[PET-OMat-S (machine-learned potential)] RuCuCaGe2 in No. 119: bulk modulus K = 91 GPa
[Stillinger-Weber (force field)] Cd3Zn2Se2Te3 in Imm2, +1% biaxial strain in the (010) plane: softest optical mode frequency at q = 0 (negative if unstable) = 43.50 cm^-1
[PBEsol] NaAlSiSe4 in I-4: elastic-constant Debye temperature TD = 202.5 K
[r2SCAN] Al3Cu2Ta in No. 123: D_calc = 7.647 g/cm³, ⟨dNN⟩ = 2.602 angstrom, cell parameter a = 2.882 angstrom, c lattice constant = 10.17 angstrom, average distance from the Al site to its first coordination shell = 2.766 angstrom
[LDA] V2AlC MAX phase in P63/mmc, -1.5% biaxial strain in the (11-20) plane, other dimensions held: calculated band gap Eg = 0.00 eV; vs experiment: unstrained V2AlC (MAX phase, P63/mmc): band gap 0 eV (a metal, no gap)
[PET-OMAD-S (machine-learned potential)] YScN2 in No. 59 (remark: without LO-TO splitting): maximum zone-center phonon frequency (no LO-TO splitting) = 588 cm^-1
[DD-RSH-CAM] In2ZnGeO6 in No. 148: calculated band gap Eg = 4.34 eV
[r2SCAN] VCu2CsS4 in No. 40: atomic volume = 24.2 Å3/atom
[PBEsol+DMFT] PdSrO3 in No. 186: calculated band gap Eg = 2.76 eV
[MACE-MPA-0 (machine-learned potential)] Bi5Ti2O12 in No. 12 (remark: without LO-TO splitting): maximum zone-center phonon frequency (no LO-TO splitting) = 610 cm^-1
[r2SCAN+D3(BJ)] rhombohedral Bi2Te3 in R-3m, at 4.5 GPa (remark: without LO-TO splitting): maximum zone-center phonon frequency (no LO-TO splitting) = 156 cm^-1; vs experiment: Bi2Te3 (rhombohedral, R-3m) at ambient pressure: highest zone-centre phonon 133 cm⁻¹ (300 K, Raman)
[BLYP] NaBaYWO6 in F-43m: formation energy from the elements = -3.03 eV per atom